Formula	Symmetry	Case	Method	Remark	Result	experimental value
BaO3	Aea2, #41	-	DFT-LDA	-	theoretical minimum vertical band gap 2.103 eV	-
Hf3TiNbN5	R3m, #160	neutral vacant Nb site, 40-atom cell	r2SCAN meta-GGA	-	electronic density of states near the Fermi level (within about 0.4 eV) 0.330 states/eV per atom	-
In2Ga2Te3S3	Cm, #8	-	HSE06+D3(BJ)	-	theoretical E_gap 0.98 eV	-
Y4AlCl5	P-1	neutral Al interstitial, 30-atom cell	HSE06 hybrid DFT	-	electronic density of states near the Fermi level (within about 0.4 eV) 0.308 states/eV per atom	-
WPt6Cu	P4/mmm, #123	Co dopant on a Pt site (next to 4 Cu and 8 Pt), 1 in 24	r2SCAN meta-GGA	-	electronic density of states near the Fermi level (within about 0.4 eV) 0.611 states/eV per atom; spin polarization near the Fermi level -5.68 %; total spin magnetic moment of the cell 2.672 μ_B; largest single-site spin moment (m_max) 2.273 μ_B	-
SrRh2Sn2	Cmme, #67	Bi dopant on a Sn site (5-fold site), 1 in 12	r²SCAN+SOC	doubtful: it includes the strain energy of another functional's geometry	substitution energy 0.73 eV	-
Nb3MoCu2Al6	P3m1	-	PET-OMat-S (machine-learned potential)	-	compression modulus 144 GPa	-
Zr2PtPdGa2	P-6m2, #187	(11-20) slab, 8.9 Å film	r²SCAN+SOC	doubtful: it includes the strain energy of another functional's geometry	surface energy per unit area 1.89 J m⁻²	-
HfPt4Se9Te	P3m1, #156	-	r²SCAN+D3(BJ)	-	a 3.746 Å; cell parameter along the c axis 27.56 Å	-
Cd3Hg3S2Te4	Pm, #6	Se dopant on a Te site (site 2 of 4), 1 in 8	PET-MAD-S 1.6 (machine-learned potential)	-	substitution energy -0.22 eV	-
Mn2GeO4	-	(010) thin film, about 14 Å thick, with Co for the outermost Mn	r2SCAN meta-GGA	-	CBM depth below vacuum 4.30 eV	-
SnZnS2	Cm, #8	nanosheet, 3 layers	r²SCAN+D3(BJ)	doubtful	CBM depth below vacuum 4.14 eV	-
Ba9In4N	P-1, #2	-	r²SCAN+SOC	-	electronic density of states near the Fermi level (within about 0.4 eV) 0.964 states/eV per atom	-
Sn5Ge6Si5	P3m1	neutral Sn vacancy (next to 3 Ge and 1 Si), 64-atom cell, from the pure elements	DFT-LDA	doubtful: it includes the strain energy of another functional's geometry	ΔE_f 2.42 eV	-
PtIn2	Fm-3m	-	r²SCAN+SOC	doubtful: it includes the strain energy of another functional's geometry	ΔH_f -0.59 eV/atom	-
MnCu2Zn6	C2/m	(010) surface, 7.6 Å film	r2SCAN meta-GGA	not the ground state; doubtful	electronic density of states near the Fermi level (within about 0.2 eV) 0.383 states/eV per atom; spin polarization near the Fermi level -28.91 %	-
Co7NiCu4	P3m1, #156	-	MACE-MPA-0 (machine-learned potential)	-	G_VRH 70.76 GPa; Hill Young's modulus E_H 186.2 GPa; C11 282.4 GPa; C12 143.2 GPa; C13 86.74 GPa; C33 316.3 GPa	-
Y2PdCuAl4	Amm2, #38	-	PET-OMAD-S (machine-learned potential)	-	G_VRH 49.06 GPa; Hill Young's modulus E_H 124.1 GPa; ν_VRH 0.264; longitudinal wave speed c_L in a polycrystal 5.417 km s⁻¹; polycrystalline shear wave velocity 3.065 km s⁻¹; Debye temperature from elastic constants 386.4 K	-
EuZnSbF	-	(100) thin film, about 8 Å thick, with As for the outermost Sb	HSE06 hybrid DFT	-	CBM depth below vacuum 1.94 eV	-
Zr3RuFe2	P4/mmm	(101) surface, 6.0 Å film	HSE06 hybrid DFT	-	magnetic moment 0.54 Bohr magnetons per atom	-
CaHgO2	R-3m, #166	(11-20) slab, 7.1 Å film	HSE06 hybrid DFT	-	mean distance to the closest neighbouring atom 2.032 Å; slab thickness between the outermost nuclei 5.444 Å; shortest interatomic distance 1.947 Å	-
Na2GaI3	Immm	-	PBE0	-	theoretical largest energy gap near the Fermi level 3.916 eV; theoretical E_gap (HOMO-LUMO) 3.916 eV	-
Ga2Se2Te	I41md, #109	Sn dopant on a Ga site, 1 in 16	HSE06 hybrid DFT	-	theoretical largest energy gap near the Fermi level 1.310 eV; theoretical E_gap (HOMO-LUMO) 0.000 eV	-
Y6Zn3Si2Ge	C2/m	-	r²SCAN+D3(BJ)	-	electronic density of states near the Fermi level (within about 0.4 eV) 0.457 states/eV per atom; enthalpy of mixing ΔH_mix from the P4/mmm end members Y2ZnSi and Y2ZnGe 0.063 meV atom⁻¹	-
NbVO5	P21/m, #11	(010) slab, 3.7 Å film	vdW-DF	-	CBM depth below vacuum 4.59 eV	-
cubic perovskite NaNbO3	-	-	DFT (PBEsol)	-	V/N 12.3 Å^3/atom	volume 12.24 Å³/atom (diffraction)
Ge5Se5S	Cm, #8	-	DFT (PBEsol)	-	ΔH_f -0.24 eV/atom	-
Mg4Zr4Pd3Pt5	Cm	-	HSE06 hybrid DFT	-	ΔH_f -0.99 eV/atom	-
Cu2SiS3	Cmc21	(100) surface, 5.4 Å film	HSE06 hybrid DFT	-	theoretical minimum vertical band gap 3.159 eV	bulk Cu2SiS3 (Cc): band gap 2.56 eV (powder)
SrZnBiSb	I4/mmm, #139	-	DFT (PBEsol)	-	G_VRH 23.90 GPa; Hill Young's modulus E_H 59.85 GPa; C11 84.38 GPa; C12 42.38 GPa; C13 23.20 GPa; C33 44.19 GPa	-
Hf6ZnSn2	P-62m, #189	(10-10) slab, 19.8 Å film	r²SCAN+SOC	-	work function 4.07 eV	-
Ba3Mg2	P4/mmm, #123	(110) slab, 6.0 Å film	DFT (PBEsol)	-	work function 2.41 eV	-